Ga2 Pt2 Zn1 (space group P-3m1, no. 164) was studied in G₀W₀@r2SCAN, where its τe at 2 eV (G₀W₀) equals 16.8 fs, its single-shot GW inelastic MFP of excited electrons at 2 eV equals 14.0 nm, its single-shot GW inelastic MFP of excited electrons at 5 eV equals 3.2 nm, its τh at 2 eV (G₀W₀) equals 11.1 fs and its hole IMFP at 2 eV (G0W0) equals 3.9 nm. Within r2SCAN+rVV10, Ge1 Ir1 Te1 (space group P213, no. 198) is found to have a total magnetic moment per atom of 0.00 μB per atom. Within r2SCAN, Hf7 Os8 Sc1 (space group I4/mmm, no. 139) is found to have a theoretical density of 17.20 g/cc, an energy above the lowest-energy combination of other phases of -4 meV/atom, a cohesive energy of 7.85 eV atom⁻¹ and a total DOS at the Fermi energy of 0.15 per eV per atom. Within r2SCAN, Ca3 F2 O12 Ta4 (space group R-3m, no. 166) is found to have a volume per atom of 13.5 Å3/atom. Measurements on SiC (F-43m) find a highest zone-centre phonon of 797.5 cm⁻¹ (3C (zinc blende), 292 K, FTIR reflectance). Within r2SCAN, 3C-silicon carbide (remark: without LO-TO splitting) is found to have a top zone-centre optical mode of 799 cm^-1. InS (indium monosulfide) (space group P31m, no. 157) (carriers: holes) was studied in HSE06, where its smallest principal hole effective mass (HSE06) equals 0.61 m_0, its HSE06 hole effective mass along the heaviest direction equals 1.73 m_0, its assured hole density-of-states effective mass (HSE06) equals 2.89 m_0, its p-type Fermi surface complexity factor calculated with the HSE06 hybrid functional equals 4.6, its assured valence-band Fermi surface complexity factor Nv*K* from HSE06 equals 3.8 and its min[E_VB1(k) − E_VB2(k)] for the top two valence bands near the VBM (HSE06) equals 0.52 eV. As12 Ga4 K3 Mn12 Na4 Te4(01-12) (space group P-3m1, no. 164) was studied in r2SCAN, where its E_surf equals 0.46 J m-2. CaO2 (space group C2/c) was studied in r2SCAN+rVV10, where its volume per atom equals 12.2 Å3/atom. When CuWO4 (P-1) is measured, the bulk modulus is 139 GPa (triclinic cuproscheelite, high-pressure powder x-ray diffraction). Within r2SCAN+U, triclinic copper tungstate is found to have a bulk modulus B of 125 GPa. In experiments on Fe3O4 (Fd-3m), the volume is 10.57 Å³/atom (diffraction). Within r2SCAN+U, Fe3O4 (space group Imma) is found to have a volume per atom of 10.7 Å3/atom. Within r2SCAN, Sr2Pr3Nb3O14 (space group C2) (remark: 4f moments left out) is found to have a total magnetic moment per atom of 0.00 μB per atom. Fe8 Ni1 Pd3(111) (space group P4/mmm, no. 123) was studied in r2SCAN, where its work function equals 4.23 eV. Ho2Pt (space group Pnma) was studied in r2SCAN (remark: 4f levels left out), where its calculated energy band gap equals 0.00 eV. Within r2SCAN, Co1 Fe2 Ni5(112) (space group I4/mmm, no. 139) is found to have an E_surf of 2.64 J m-2. In experiments on TiC (Fm-3m), the work function is 3.5 eV. Within r2SCAN, a (11-24) slab of TiC (titanium carbide) (space group P63/mmc, no. 194) is found to have a work function of 2.58 eV. Within r2SCAN with the gap of HSE06, with independent particles, YCu3Te3 (space group R-3) is found to have a largest principal refractive index at 1310 nm of 3.50.